formula, space group, theory, result, lab value
NaNiF3, Pnma, GGA-PBE, volumetric mass density 3.90 g/cm³; decomposition energy ΔEd (compound minus competing phases) -43 meV/atom; atomisation energy per atom 4.02 eV/atom, -
MgTi3Ni2B4, Pmmm, GGA-PBE, atomic volume 11 Å^3/atom, -
SnSe, P4/nmm, GGA-PBE, volumetric mass density 5.55 g/cm³; decomposition energy ΔEd (compound minus competing phases) 144 meV/atom; atomisation energy per atom 3.19 eV/atom, "SnSe (Pnma): cohesive energy = 619 kJ/mol (heats of formation); SnSe (orthorhombic, Pnma): density = 6.18 g/cm³"
Ba2Mn2Bi2O, P6_3/mmc, r²SCAN+rVV10, atomic volume 28 Å^3/atom, volume = 28.68 Å³/atom (diffraction)